Computed values

crystal & symmetry & case & functional & remark & result & measured \\
\hline
GeSiN2O & P2_1 & (100) face, 4.8 Å film & PBE0@PBE & - & EA 3.4 eV & - \\
Ge4SiC3 & P3m1 & - & PBEsol & - & DOS near EF (about ±0.2 eV) 0.175 states/eV per atom & - \\
Ga4TeSeS2 & P3m1 & - & PBE+D3(BJ) & - & formation energy per atom -0.5 eV atom⁻¹ & - \\
Na3AlGeSe & Ima2 & (010) face, 20.6 Å film & HSE06@PBE & - & computed bandgap energy 0.9 eV & - \\
Zn4Sn2SiGeN8 & P1 & - & PBEsol & - & conduction-band effective mass 0.15 m0 & - \\
NaHTeO4 & P2_1/c & - & SevenNet-l3i5 (machine-learned potential) & - & formation energy per atom -1.1 eV atom⁻¹ & - \\
Mo2S3Se & C2/m & 2D sheet, 2 layers & GLLB-SC & - & directionally averaged hole effective mass (harmonic mean) 0.910 m0 & - \\
Al3GaP4 & P-43m & - & PBEsol+D3 & - & highest zone-center phonon frequency of the computed cell 441.4 cm⁻¹; E_mix (ref. GaP and AlP, both F-43m) 2.058 meV per atom & - \\
magnesium ditantalate (MgTa2O6) & P4_2/mnm & (001) face, 13.8 Å film & PBEsol & - & surface energy σ 2.3 J m⁻² & - \\
face-centered cubic nickel & - & (001) face, 8.7 Å film & LDA & doubtful & net magnetization 0.6 μB/atom & - \\
Ge2STe & Cm & (010) surface, 8.1 Å film & revPBE & doubtful: it includes the strain energy of another functional's geometry & surface energy σ 0.1 J m⁻² & - \\
Ge2SSe & - & sulfur-site phosphorus in a sheet, under -1.2% of biaxial strain in its plane, 12.5% P & HSEsol & - & computed largest Eg near the Fermi energy 1.058 eV; computed ε(lowest unoccupied) − ε(highest occupied) 0.000 eV; total magnetic moment per cell 1 μB; maximum atom-resolved spin moment 0.109 μB & - \\
Sn2S3Se & P3m1 & P substituting for S (site 3 of 3), 1 in 12 & PET-OMat-S+D3(BJ) (machine-learned potential) & - & substitutional energy 1.9 eV & - \\
tungsten disulphide (WS2) & P6_3/mmc & 2D sheet, 1 layer & HSE06 & - & EA 3.6 eV & WS2 (R3m): electron affinity = 3.62 eV (film, 1 layer, inverse photoemission with UPS) \\
vacancy-ordered double perovskite caesium hexachloroplumbate(IV) & - & (110) face, 11.5 Å film & PBE & - & average nearest-neighbor distance 2.822 angstrom; vertical distance between the film's topmost and bottommost nuclei 11.14 angstrom; minimum nearest-neighbour distance 2.551 angstrom & - \\
GaAl2Sb3 & P3m1 & (11-20) surface, 6.5 Å film & HSE06 & - & EA 4.6 eV & - \\